With PBE+D3, we obtain for LaAs (P63/mmc) (started as NiAs type) a B<sub>0</sub> of 65 GPa. Experiment gives LaAs (Fm-3m) a bulk modulus of 92 GPa.
With rev-vdW-DF2, we obtain for 1T-PtSe2 (P-3m1) (+1.5% biaxial strain in the (0001) plane) a V/N of 20.7 A^3/atom. As measured, unstrained PtSe2 (P-3m1) has a volume of 20.18 Å³/atom (diffraction).
Calculations on body-centered cubic Pt with MS2 yield a V/N of 15.1 A^3/atom. In the lab, Pt (Fm-3m) shows a volume of 15.09 Å³/atom (diffraction).
With DFT-PBE, we obtain for CoAg<sub>2</sub>Al<sub>2</sub> (R-3m, #166) (magnetic moments reversed on every other (11-20) plane) a ρ<sub>calc</sub> of 7.162 g cm⁻³ and an average nearest-neighbor distance ⟨d<sub>NN</sub>⟩ of 2.603 Å.
Calculations on GeSi2 (C2/c) (-3.6% biaxial strain in the (001) plane) with GFN1-xTB (tight binding) yield a V/N of 21.6 A^3/atom.
With rev-vdW-DF2, we obtain for 2H-PbI<sub>2</sub> (biaxially strained by +3% in the (0001) plane) (remark: without LO-TO splitting) a top zone-centre optical mode of 103 cm-1. Experiment gives PbI2 (P-3m1) a highest zone-centre phonon of 93.97 cm⁻¹ (film, Raman spectroscopy).
With GW (G0W0 from PBEsol), we obtain for BAlN<sub>2</sub> (P-4m2, #115) (biaxially strained by -1.5% in the (001) plane) a calculated direct band gap of 4.645 eV.
Calculations on an atomically thin sheet of Zn<sub>2</sub>In<sub>2</sub>O<sub>5</sub> with DFT-PBE yield an EA of 6.55 eV.
With PET-OMat-S (machine-learned potential), we obtain for RuNiGeSi (P21/m) (remark: without LO-TO splitting) a top zone-centre optical mode of 404 cm-1.
Calculations on PdIrCo<sub>4</sub>Pt<sub>2</sub> (P2/m, #10) with WC yield a magnetic moment per atom of 1.05 μB per atom.
With SevenNet-0 (machine-learned potential), we obtain for Pt2Cu3 (I4/mmm) (remark: doubtful: it relaxed to a cell whose proportions differ from the given one's by over 8%) an E<sub>form</sub> of -0.04 eV per atom.
Calculations on La<sub>2</sub>O<sub>3</sub> (Pnma, #62) with MACE-MPA-0 (machine-learned potential) yield a V/N of 16.0 A^3/atom. In the lab, La2O3 (Ia-3) shows a volume of 18.62 Å³/atom (diffraction).
Calculations on Pb<sub>2</sub>SSe (R-3m, #166) with SevenNet-0 (machine-learned potential) yield a V/N of 28.6 A^3/atom.
Calculations on KAg<sub>2</sub>NbS<sub>4</sub> (I-42m, #121) with DFT-PBE yield a B<sub>0</sub> of 32 GPa.
Calculations on rock-salt AgBr (Fm-3m) with MS2 yield a V/N of 23.9 A^3/atom. Experiment gives it a volume of 24.04 Å³/atom (diffraction).
With DFT-PBEsol, we obtain for TaNb<sub>2</sub>VO<sub>10</sub> (Amm2, #38) (biaxially strained by -1% in the (100) plane) an a of 7.015 Å, a b-axis lattice constant of 6.957 Å, a lattice constant c of 9.163 Å, a ρ<sub>calc</sub> of 4.290 g cm⁻³, an average nearest-neighbor distance ⟨d<sub>NN</sub>⟩ of 1.809 Å and a shortest O nearest-neighbour distance of 1.721 Å.
Calculations on Sr2ZrFeO6 (Fm-3m) with LAK yield a N(E) within ~0.2 eV of E<sub>F</sub> of 0.423 states/eV per atom, a spin polarization P close to the Fermi level of -99.96 % and a maximum local spin moment of 1.818 Bohr magnetons.
Calculations on Hf<sub>3</sub>Si<sub>3</sub>N<sub>8</sub> (P-6, #174) with BLYP yield a conduction-band effective mass of 0.45 m_0.
With MACE-MPA-0 (machine-learned potential), we obtain for L12-ordered PtFe<sub>3</sub> a polycrystalline shear modulus in the Voigt-Reuss-Hill approximation of 47.99 GPa, an E<sub>Hill</sub> of 131.4 GPa, an elastic stiffness c11 of 191.5 GPa, an elastic stiffness c12 of 155.9 GPa, an elastic stiffness c44 of 90.76 GPa and a ν (Hill average) of 0.369.
Calculations on Ba<sub>2</sub>TiNbO<sub>6</sub> (P4/mmm, #123) (with the lattice vectors of Sr<sub>2</sub>TiNbO<sub>6</sub>) with DFT-PBE yield a N(E) within ~0.2 eV of E<sub>F</sub> of 0.199 states/eV per atom.
With DFT-PBEsol, we obtain for MoNbSe4 (P-6m2) a N(E) within ~0.2 eV of E<sub>F</sub> of 0.467 states/eV per atom.
Calculations on GeSi4C5 (Imm2) with DFT-PBE yield a calculated energy band gap of 1.37 eV.
Calculations on MgAg2SiSe4 (I-4) with DFT-PBEsol (remark: doubtful) yield a hole effective mass m<sub>h</sub>* harmonically averaged over directions of 0.980 m_0.
With DFT-PBE, we obtain for RuCo<sub>3</sub>GeSi<sub>3</sub> (R3, #146) (+1.6% uniaxial deformation along [11-20]) a lattice constant c of 7.989 Å, a ρ<sub>calc</sub> of 7.509 g cm⁻³, an average nearest-neighbor distance ⟨d<sub>NN</sub>⟩ of 2.344 Å, a shortest Ru nearest-neighbour distance of 2.415 Å, a first-shell Ru bond distance (max.) of 2.883 Å and a mean transverse normal strain of -0.452 %.